Calculated properties

The Ga_Pt defect (site 2 of 3) in calcium platinum zinc silicide Ca2Pt4ZnSi3 (P-4m2, no. 115) (sublattice concentration 1/16) was studied in SOGGA (remark: doubtful: it includes the strain energy of another functional's geometry), where its substitution energy E_sub equals 1.0 eV.
Within r2SCAN+rVV10, the H_i[0] defect in vanadium rhenium molybdenum sulfide V2ReMoS8 (Pmm2, no. 25) (24 atoms/cell) is found to have a max. displacement of host atoms of 0.164 Å.
Within PET-OMAD-S (machine-learned potential), Zr3Te2Se (R32, no. 155) is found to have a formation energy per atom of -1.1 eV/atom.
The K_Ag[0] defect in potassium magnesium silver selenide KMgAgSe2 (Cmme, no. 67) (30-atom simulation cell, with respect to the elemental phases) was studied in WC (remark: doubtful: it includes the strain energy of another functional's geometry), where its ΔE_f equals -1.7 eV.
When undoped RbAgZnS2 (alloy, I4/mmm) is measured, the band gap is 2.05 eV (UV-vis diffuse reflectance). Within DFT-HSE06, the v_Zn[0] defect in rubidium silver zinc sulfide RbAgZnS2 (Cmme, no. 67) (40 atoms/cell) (remark: doubtful: the moment doesn't fit the electron count, so bands are partly filled on this k-mesh) is found to have a calculated largest E_g near the Fermi energy of 2.730 eV, a calculated HOMO-LUMO energy gap ΔE_HL of 0.000 eV, a total magnetization of the cell of 1 μ_B and a maximum local spin moment of 0.060 μ_B.
Al substituting for In (next to 4 P) in In2Ga2P3As (Cm) (1 in 8) was studied in DFT-r2SCAN, where its a-axis lattice constant equals 14.99 Å, its unit cell dimension b equals 4.023 Å, its lattice parameter c equals 6.968 Å, its mean dopant–neighbour distance over the 4 closest atoms equals 2.395 Å and its change in cell volume per atom equals -1.489 %.
Within AM05, the Ge_i[0] defect in SnGe4O9 (C2, no. 5) (28-atom simulation cell, with respect to the elemental phases) (remark: doubtful: it includes the strain energy of another functional's geometry) is found to have a ΔE_f of 1.3 eV.
a Pb3SSeTe(100) slab (C2/m, no. 12) (13.0 Å slab) was studied in DFT-r2SCAN, where its ionization potential (IP) equals 4.5 eV.
A neutral C vacancy in Ta3V2CN4 (P-6m2) (40-atom cell) was studied in rMS-RPBEl, where its N(E) within ~0.4 eV of E_F equals 0.358 states/eV per atom.
intermetallic Ca2AgZn3Sn4 (C222, no. 21) was studied in DFT (LDA), where its N(E) within ~0.4 eV of E_F equals 0.246 states/eV per atom.
ScCrS3 (R-3) was studied in DFT (LDA), where its calculated largest E_g near the Fermi energy equals 0.494 eV and its calculated HOMO-LUMO energy gap ΔE_HL equals 0.494 eV.
PtCo3Ni (Cm) was studied in DFT (LDA), where its N(E) within ~0.4 eV of E_F equals 1.246 states/eV per atom, its spin polarisation near the Fermi level equals -59.30 % and its maximum local spin moment equals 1.700 μ_B.